First-principles data

## Al2In4NP5 [Pm, No. 6]
DFT (PBEsol) results
V/N: 21.8 Å³/atom

## Ti-Al compound Ti3Al [P63/mmc, No. 194], -0.5% (11-20) biaxial strain
N12 results
V/N: 16.2 Å³/atom
experiment: unstrained Ti3Al (P63/mmc): volume 16.72 Å³/atom (300 K, diffraction)

## Ag-Cu compound AgCu [P4/mmm, No. 123], -1.5% strain applied along the [110] axis
EAM (force field) results
V/N: 14.6 Å³/atom

## CdHg3S3Se [R3m]
DFT (PBEsol) results
V/N: 20.9 Å³/atom

## Sn4TaS7Se3 [P3m1, No. 156]
rev-vdW-DF2 results
V/N: 23.1 Å³/atom

## CrTi5ZrN7 [R3m]
DFT (PBEsol) results
V/N: 9.5 Å³/atom

## potassium bismuth hafnium oxide KBiHf2O6 [R3, No. 146]
LAK results
V/N: 14.2 Å³/atom

## AuSnSb [F-43m]
OFR2 results
V/N: 25.4 Å³/atom